rVV10 run on CO2-III (space group Cmce) (remark: doubtful: two programs disagree under rVV10) finished: cell volume per atom = 14 Å³/atom; vs experimental value: CO2 (Pa-3): volume = 14.82 Å³/atom (150 K, diffraction)
r²SCAN run on pyrochlore Lu₂V₂O₇, pressurized to 4 GPa finished: cell volume per atom = 11 Å³/atom
r²SCAN run on Ca₄Ni₄Pb (space group C2/m) finished: cell volume per atom = 22 Å³/atom
HSE run on Pb₄Sn₃S₆Se (space group Cm), ε_[010] = -2%, uniaxial finished: cell volume per atom = 26 Å³/atom
GGA-PBEsol run on HfCuGa (space group Pnma) finished: cell volume per atom = 16 Å³/atom
PET-MAD-S 1.6 (machine-learned potential) run on Pd₄Cu₃Ga (space group Fmmm) finished: cell volume per atom = 13 Å³/atom
r2SCAN+D3(BJ) run on Hf₂SnS₄Se₂ (space group P3m1), (0001)-plane biaxial strain: -0.75% finished: cell volume per atom = 23 Å³/atom
SevenNet-l3i5 (machine-learned potential) run on Mg₂Y₃Ga (space group P3̄m1) finished: cell volume per atom = 25 Å³/atom
r²SCAN run on TiMo3V2N6 (space group P3m1) finished: cell volume per atom = 9 Å³/atom
r²SCAN run on Ag₃InSe₂ (space group R32) finished: cell volume per atom = 22 Å³/atom
PET-OMat-S (machine-learned potential) run on Mg2Sc3MnS8 (space group R-3m) finished: cell volume per atom = 21 Å³/atom
DFT-LDA run on ordered ZnSe₀.₂Te₀.₈ (space group Cm), ε_[001] = +3%, uniaxial finished: cell volume per atom = 27 Å³/atom
r²SCAN run on NaAgI₆ (space group P1̄) finished: cell volume per atom = 45 Å³/atom
SG4 run on Ba₄SbTe₂Cl (space group I4/mmm) finished: cell volume per atom = 40 Å³/atom
GGA-PBEsol run on NpAlGa (space group P6/mmm), +3.6% biaxial strain in the (0001) plane finished: cell volume per atom = 19 Å³/atom
MACE-MPA-0 (machine-learned potential) run on cubic CsPbI₃ finished: cell volume per atom = 53 Å³/atom; vs experimental value: CsPbI3 (Pnma): volume = 47.46 Å³/atom (295 K, diffraction)